Simulation summary

When Sr2CaSbCl3 in P4/mmm is calculated with DFT-LDA, the calculated VBM–CBM gap is 1.44 eV.
We ran DFT-LDA on GaAlNP in Cc and found that its average volume per atom is 14.6 A^3/atom.
When Ti2Co (Fd-3m) is measured, the volume is 12.70 Å³/atom (diffraction). We ran r²SCAN on Ti2Co in I4/mmm and found that its average volume per atom is 14.4 A^3/atom.
We ran r²SCAN on marcasite FeTe2 (pressurized to 1.5 GPa) and found that its θ_D from the mean sound velocity is 378.7 K.
When TiRh in P2/m is calculated with GGA-PBEsol (remark: without LO-TO splitting), the highest Γ-point phonon frequency is 277 cm-1.
When BeZnGe2Sb4 in I-4 is calculated with SevenNet-l3i5 (machine-learned potential), the Hill shear modulus is 13.77 GPa, the VRH-averaged elastic modulus E is 36.97 GPa, the elastic constant C11 is 50.73 GPa, the elastic constant C12 is 33.75 GPa, the elastic constant C13 is 32.20 GPa and the elastic constant C33 is 53.65 GPa.
When TaSe2H in R3m (on the lattice of TaS2H) is calculated with rVV10, the frequency of the lowest Γ-point optical mode (negative values denote imaginary frequencies) is 158.2 cm-1.
We ran optB88-vdW on Ti2Pd2Cu2InAl in P-4m2 and found that its density of states within about 0.2 eV of the Fermi energy is 0.532 states/eV per atom.
We ran r²SCAN on K5CuO4 in C2/m and found that its formation energy from the elements is -1.09 eV/atom.
When NbNi6Ga in P4/mmm is calculated with GGA-PBEsol (remark: without LO-TO splitting), the highest Γ-point phonon frequency is 281 cm-1.
We ran SevenNet-l3i5 (machine-learned potential) on MgRh2PtB in P4/mmm and found that its elastic constant C44 is 19.05 GPa, its Poisson's ratio (Hill) is 0.389, its polycrystalline longitudinal elastic wave velocity v_l is 4.930 km/s, its polycrystalline transverse sound velocity is 2.101 km/s and its θ_D from the mean sound velocity is 292.1 K.
When Ag3AuSe2 in R32 (-2% strain applied along the [11-20] axis) is calculated with GGA-PBEsol, the density of states within about 0.2 eV of the Fermi energy is 0.068 states/eV per atom, the strain energy E_s is 0.607 meV atom⁻¹ and the uniaxial normal stress (compression negative) is -0.442 GPa.
We ran BEEF-vdW on SrCd2PtPb in I4mm (in the SrMg2PtPb lattice) and found that its density of states within about 0.2 eV of the Fermi energy is 0.526 states/eV per atom.
When LaZnIn2 in C2/m is calculated with r²SCAN+D3(BJ)-ATM+SOC, the density of states within about 0.4 eV of the Fermi energy is 0.454 states/eV per atom.
We ran r²SCAN on Mg3Cd2ZnS6 in P3m1 and found that its frequency of the lowest Γ-point optical mode (negative values denote imaginary frequencies) is 31.54 cm-1, its mean phonon thermal conductivity κ_ph at a temperature of 300 K is 8.589 W/m·K, its lattice thermal conductivity perpendicular to the c axis at 300 K is 10.80 W/m·K and its direction-averaged lattice contribution to the thermal conductivity at 300 K with every element isotopically pure is 8.899 W/m·K.
We ran G0W0+BSE on KBa2SbO5 in Immm and found that its exciton binding energy (lowest direct state) is 0.693 eV and its 589 nm refractive index with excitonic contributions included is 1.896.